With BEEF-vdW, we obtain for NaLiSb2O4 (space group P-1) (compare: elements) a formation energy in BEEF-vdW of -1.578 eV per atom and a spread of the formation energy over BEEF-vdW's ensemble of 0.179 eV per atom. Calculations on CaFe2O4 (space group R3m) with r²SCAN yield a net moment of 0.71 μB/atom. With r²SCAN, we obtain for LiLa2TaO6 (space group R-3, no. 148) a density of 7.36 g/cm³, an energy above competing phases of 22 meV/atom and a cohesive energy of 6.82 eV/atom. As measured, K2PdCl4 (P4/mmm) has an optical gap of 1.83 eV (single crystal, 8 K, optical absorption). With GW (G₀W₀@r2SCAN), we obtain for potassium tetrachloropalladate(II) (K2PdCl4) (space group P4/mmm, no. 123) (start: r²SCAN) a calculated band gap of 4.01 eV. In experiments on SbF3 (Ama2), the density is 4.385 g/cm³ (298 K). Calculations on SbF3 (space group P63) with r2SCAN+D3 yield a density of 4.35 g/cm³. Calculations on ABW-type RbAlSiO4 with PBE0 yield a net moment of 0.00 μB/atom. Experimentally, CaC2 (I4/mmm) has a density of 2.22 g/cm³ (specific gravity). Calculations on calcium carbide (CaC2) (space group Cmcm, no. 63) with r²SCAN yield a density of 2.76 g/cm³, a cohesive energy of 5.85 eV/atom and a states at Fermi level of 0.19 per eV per atom. Calculations on LiNiO2 (space group I41/amd) with r2SCAN+U+rVV10 yield an energy above competing phases of 11 meV/atom. Experiment gives Ag2FeSnS4 (I-42m) a formation enthalpy of -322.1 kJ/mol (298 K, solid-state EMF). Calculations on Ag2FeSnS4 (space group Pm, no. 6) with r2SCAN+rVV10 yield an energy of formation of -0.33 eV/atom. Calculations on RbSn2 (space group P63/mmc, no. 194) with r²SCAN yield a net moment of 0.00 μB/atom. Calculations on KLa2IrO6 (space group P21/c) with r²SCAN yield a calculated least direct gap of 0.44 eV. With HSE, we obtain for FrLiS (space group P213, no. 198) a calculated band gap of 3.42 eV. Calculations on Li3VS4 (space group I-42m, no. 121) with r²SCAN yield an energy of formation of -1.24 eV/atom. With HSE, we obtain for SrHf(BO3)2 (space group R-3, no. 148) a calculated least direct gap of 7.17 eV. Calculations on Ca3Mn5N8 (space group P-4, no. 81) with r²SCAN (remark: the magnetic order is undecided) yield a net moment of 0.44 μB/atom. With the learned potential PET-MAD, at its own relaxed structure and not DFT's, we obtain for PdZrTaS6 (space group Cm) a volume in a learned potential, at its own relaxed structure of 19.42 Å³ per atom, a formation energy in a learned potential, at its own relaxed structures of -1.054 eV per atom and an energy above rivals in a learned potential, at its own relaxed structures of 103 meV per atom. With r²SCAN, we obtain for Cr4Se3S (space group P2, no. 3) an energy of formation of -0.72 eV/atom. With r²SCAN, we obtain for Mn4SnSb3 (space group P63/mmc, no. 194) an energy of formation of -0.18 eV/atom. Calculations on silicon (Si) (space group Ia-3, no. 206) with LAK yield a net moment of 0.00 μB/atom. Calculations on U3HfN4 (space group I4/mmm, no. 139) with r²SCAN (remark: the magnetic order is undecided) yield a net moment of 0.53 μB/atom. Calculations on MnVSiO4 (space group Imma, no. 74) with r2SCAN+U yield a largest atomic moment of 4.17 μB, a magnetisation of 0.00 T and a lead of parallel spins over the best other order of -210 meV per magnetic atom. With r²SCAN, we obtain for YMnGe (space group P4/nmm, no. 129) an energy of formation of -0.72 eV/atom. Calculations on Ba3MgTe4 (space group I-43m, no. 217) with GGA-PBE yield an energy of formation of -1.48 eV/atom. Calculations on Ba2LaOsO6 (space group R-3) with PBE0 yield an energy of formation of -2.52 eV/atom. Calculations on K2CS3 (space group C2/m, no. 12) with HSE yield a calculated least direct gap of 2.66 eV. When BaNiGe (Pnma) is measured, the volume is 25.03 Å³/atom (293 K, diffraction). With r²SCAN, we obtain for BaNiGe (space group Pnma, no. 62) a volume of 25.2 Å³/atom. With r²SCAN, we obtain for HfFeRh2 (space group Fm-3m, no. 225) a density of 12.03 g/cm³, a cohesive energy of 6.03 eV/atom and a states at Fermi level of 1.033 per eV per atom. Calculations on vanadium oxyhydroxide (VO(OH)) (space group P-1, no. 2) with r2SCAN+U+rVV10 yield a largest atomic moment of 1.48 μB, a magnetisation of 0.00 T and a lead of parallel spins over the best other order of -13 meV per magnetic atom. With r²SCAN, we obtain for La3O3(BO3) (space group Amm2, no. 38) a calculated least direct gap of 3.66 eV. With r²SCAN, we obtain for KRhF6 (space group R-3, no. 148) a calculated band gap of 0.38 eV. Calculations on K2CaZrSe4 (space group C2/m, no. 12) with HSE yield a calculated least direct gap of 1.70 eV. With HSE, we obtain for Cu3PSe3S (space group Pmn21, no. 31) a calculated band gap of 1.42 eV.